DFT results

Cd₆ZnS₇ (space group #8), applied [100]–[010] shear of +2.25%
functional: GGA-PBEsol
hole mass (harmonic mean over directions): 0.303 m_e
energy relative to the unstrained cell: 1.028 meV/atom
shear stress: 0.608 GPa

ordered GeS₀.₂₅Se₀.₇₅ (space group #6), uniaxial [010] strain of -1%
functional: rev-vdW-DF2
energy relative to the unstrained cell: 0.367 meV/atom
uniaxial stress, positive in tension: -0.548 GPa

Au₂AlSn (space group #187), uniaxial [0001] strain of -2.25%
functional: SCAN
volume: 19.9 Å³/atom

wurtzite indium mononitride
functional: GGA-PBEsol
volume: 15.5 Å³/atom
experimental value: volume 15.39 Å³/atom (diffraction)

indium orthoniobate (space group #65), (010) in-plane biaxial strain of +3.6%
functional: PET-OMat-S (machine-learned potential)
volume: 13.6 Å³/atom
experimental value: unstrained InNbO4 (P2/c): volume 11.96 Å³/atom (diffraction)

ordered CdHf₀.₅Ti₀.₅O₃ (space group #146)
functional: MACE-MPA-0 (machine-learned potential)
volume: 13.2 Å³/atom

Heusler Co₂VSi
functional: WC
net moment: 0.69 μB/atom

Co6Pd (space group P-3m1)
functional: WC
remark: doubtful: it includes the strain energy of another functional's geometry
energy of formation: 0.06 eV/atom

CGSe (space group #31), (100)-plane biaxial strain: +2%, cell clamped out of plane
functional: LDA
density of states within about 0.2 eV of the Fermi level: 0.063 states/eV per atom
energy relative to the unstrained cell: 8.603 meV/atom
mean in-plane stress, positive in tension: 3.155 GPa

V₂W₃N₅ (space group #187)
functional: GGA-PBE
density of states within about 0.2 eV of the Fermi level: 0.382 states/eV per atom

ZrTiSiGe (space group Pmmm)
functional: BLYP
remark: doubtful: it includes the strain energy of another functional's geometry
energy of formation: -0.28 eV/atom

ZnSnO₂ (space group #99)
functional: r²SCAN+rVV10
mean electron mass: 0.52 m_e

SnPbSSe (space group #6), uniaxial [010] strain of -2.25%, laterally clamped
functional: LDA
calculated smallest direct gap: 0.721 eV

anatase-type zirconium(IV) oxide (space group #141)
functional: HSE
calculated smallest direct gap: 5.830 eV
experimental value: ZrO2 (monoclinic, P21/c): smallest direct gap 5.3 eV (electron energy loss spectroscopy)

GeSi5N8 (space group Pm), +2.4% biaxial strain in the (010) plane
functional: LDA
remark: doubtful
hole mass (harmonic mean over directions): 4.707 m_e
energy relative to the unstrained cell: 19.92 meV/atom

MnFe₅Sn₂Ge₂ (space group #8), uniaxial [100] strain of +2%
functional: MACE-MPA-0 (machine-learned potential)
energy relative to the unstrained cell: 2.291 meV/atom
uniaxial stress, positive in tension: 2.384 GPa